First-principles data

MACE-MPA-0 (machine-learned potential) run on Zr6NbGeO16 [C2, No. 5] finished: formation enthalpy = -3.22 eV atom⁻¹
GGA-PBEsol run on HfMoB4 [Pmmm, No. 47] finished: formation enthalpy = -0.71 eV atom⁻¹
DFT-LDA run on Ge2BiGaTe5 [P3m1, No. 156] (remark: doubtful: it includes the strain energy of another functional's geometry) finished: formation enthalpy = -0.08 eV atom⁻¹
MACE-MPA-0 (machine-learned potential) run on Li2BiNbO6 [R-3, No. 148] finished: formation enthalpy = -1.97 eV atom⁻¹
WC run on Au4GaSn [R3, No. 146] (remark: doubtful: it includes the strain energy of another functional's geometry) finished: formation enthalpy = -0.05 eV atom⁻¹
PET-OMat-S (machine-learned potential) run on ordered SnTe0.75Se0.25 [R3m, No. 160] finished: formation enthalpy = -0.33 eV atom⁻¹
r²SCAN run on Zn3Al2S6 [R3] finished: formation enthalpy = -1.11 eV atom⁻¹
rSCAN run on Ga2Ru [P4/mmm] (remark: doubtful: it includes the strain energy of another functional's geometry) finished: formation enthalpy = -0.35 eV atom⁻¹; vs measured: Ga2Ru (Fddd): formation enthalpy = -123 kJ/mol (give or take 0.017, by direct synthesis calorimetry)